* Hf2Co3Ge (space group P63/mmc): SevenNet-0 (machine-learned potential) lowest optical phonon frequency at Γ (imaginary shown as negative) 58.31 cm⁻¹
* ZrPo (space group P63/mmc): PBEsol heat of formation -0.31 eV per atom
* H9Li2MgNi3 (space group P-3m1), biaxially strained by -1.5% in the (0001) plane: PBEsol computed band-gap energy 0.00 eV
* IrMo3PtRu (space group Amm2), -2.4% uniaxial strain parallel to [001]: PBEsol (remark: doubtful) strain-induced change in total energy 10.08 meV atom⁻¹
* CdPb3SSe3 (space group Immm), Imm2 atomic arrangement with 42% mixed pairs: M06 computed band-gap energy 1.13 eV
* Ta2MoS4Te2 (space group P3m1): r2SCAN+D3(BJ) lattice parameter a 3.374 Å, lattice parameter c 19.90 Å, density ρ 7.121 g/cc, avg. NN distance rNN 2.553 Å
* Ba2CaF6 (space group I4/mmm): r2SCAN heat of formation -4.11 eV per atom
* stannite-type CZGeS: LAK average volume per atom 19.4 Å³ per atom
* bismuth orthogermanate (Bi4Ge3O12) (space group I4/mmm): rev-vdW-DF2 average volume per atom 12.1 Å³ per atom; vs experiment: Bi4Ge3O12 (I-43d): volume = 15.34 Å³/atom (diffraction)
* alpha-plumbic oxide: MS2 (remark: doubtful: it includes the strain energy of another functional's geometry) heat of formation -0.90 eV per atom; vs experiment: formation enthalpy = -265.77 kJ/mol (α, orthorhombic, 298 K)
* Li6TaBiO8 (space group Fmm2), -3% uniaxial strain along [010], other dimensions held: r2SCAN average electron effective mass 1.13 m0
* Ag3Au3In5Pd (space group P3m1): PBEsol N(E) within ~0.4 eV of EF 0.397 states/eV per atom
* Ti4WCu3 (space group P4/mmm), -1.5% biaxial strain in the (100) plane: CHGNet 0.3.0 (machine-learned potential) average volume per atom 14.8 Å³ per atom
* Li2ReBr6 (space group P-31m): r2SCAN (remark: not the ground state) maximum atom-resolved spin moment 2.201 μB
* AuGaHg2S4 (space group I-42m): N12-SX computed band-gap energy 0.46 eV
* teepleite (BClH4Na2O4): G0W0+BSE Eb^exc of the direct-exciton ground state 1.216 eV, refractive index at λ = 589 nm from the Bethe–Salpeter equation 1.575; vs experiment: refractive index = 1.519 (teepleite, at 589 nm, in the basal plane)